DFT results

formula; symmetry; system; functional; result; experiment
Si3H; P-3m1; +2% biaxial strain in the (0001) plane, other dimensions held; LDA; theoretical band gap 0.8 eV; -
δ′-NbN; P6_3/mmc; initially NiAs-type; PBEsol; "C13 165.0 GPa; C33 809.1 GPa; C44 278.8 GPa; structural energy difference relative to the P63/mmc form 137.9 meV/atom; VRH Poisson's ratio 0.254; polycrystalline longitudinal sound velocity 8.411 km s⁻¹"; NbN (hexagonal epsilon-NbN, P63/mmc): Poisson's ratio 0.272 (ceramic, 300 K, ultrasonic interferometry), longitudinal speed of sound 8.77 km/s (ceramic, 300 K, ultrasonic interferometry)